Cs2F5Mo in P4/mmm, biaxially strained by +0.75% in the (001) plane by r2SCAN+D3(BJ)-ATM (remark: not the ground state) => average volume per atom 22.9 Å^3/atom
AuCoCuSn in P3m1 by HSE => lowest optical-branch frequency at the BZ center (negative for an imaginary mode) 95.43 cm⁻¹
AlCo3YZr in R3m by GGA-PBEsol => density of states within about 0.4 eV of the Fermi energy 1.058 states/eV per atom, maximum zone-centre vibrational frequency of the computational cell 408.1 cm⁻¹, ΔH_mix relative to Zr2Co3Al (R-3m) and Y2Co3Al (R-3m) 30.34 meV per atom
Ba3P2O8 in R-3m by r²SCAN (remark: without LO-TO splitting) => highest optical phonon frequency at Γ 1045 cm⁻¹; vs experiment: highest zone-centre phonon = 1043 cm⁻¹ (powder, Raman)